Formula	Space group	Case	Theory	Remark	Result	experiment
KNaLi2Be4Sb4	C2/m	-	PBEsol	-	bulk modulus 38 GPa	-
CuAsSe	Pnma	-	BEEF-vdW	-	volume 22.9 Å³/atom	CuAsSe (Pbcn): volume = 21.29 Å³/atom (diffraction)
Zr2CB	P4mm	-	r2SCAN	-	resistivity at 300 K 12.6 μΩ cm	-
strontium palladium platinum oxide (SrPdPt2O6)	Cmmm	ε_biax = +1.5% in the (100) plane	SOGGA	-	density of states within about 0.2 eV of the Fermi level 0.232 states/eV per atom; energy relative to the unstrained cell 4.661 meV/atom; mean in-plane stress, positive in tension 4.043 GPa	-
sodium strontium bismuth fluoride (Na2SrBiF)	P4/mmm	-	PET-MAD-S 1.6 (machine-learned potential)	without LO-TO splitting	highest zone-center phonon 222 cm-1	-
tetragonal scheelite LuNbO4	-	-	SevenNet-l3i5 (machine-learned potential)	-	formation energy -3.12 eV/atom	-
NbRh2Hg	I4/mmm	-	r2SCAN+SOC	-	volume 15.9 Å³/atom	-
HfFePt2 intermetallic	P4/mmm	-	PBEsol+DMFT	-	largest lasting moment of a d shell in the paramagnet 1.891 μB; largest instantaneous moment of a d shell 2.361 μB	-
magnesium tin oxide (MgSn3O4)	Cmcm	-	PBEsol	-	density of states within about 0.4 eV of the Fermi level 0.164 states/eV per atom	-
RbPCl3F	P1	on the lattice of RbAsCl3F	HSE06	-	lowest optical phonon at the zone centre (negative if imaginary) 35.71 cm⁻¹	-
Cd2Zn3S2Se3	Imm2	ε_biax = +0.5% in the (001) plane	PBEsol	without LO-TO splitting	highest zone-center phonon 294 cm-1	-
cesium calcium magnesium antimonide (Cs2CaMgSb2)	P-4m2	-	PBEsol	-	elastic Debye temperature 158.7 K	-
ZnCd2C3N6	C2/m	ε_biax = +1% in the (010) plane	PBEsol	without LO-TO splitting	highest zone-center phonon 2014 cm-1	-
NiAuIn	Imma	+1% uniaxial strain along [010]	OFR2	-	volume 18.1 Å³/atom	-
Ni6SnSb	P-6m2	-	r2SCAN	-	density of states within about 0.2 eV of the Fermi level 0.622 states/eV per atom	-
Po3Se2S4	P1	-	r2SCAN+D3(BJ)	-	formation energy -0.06 eV/atom	-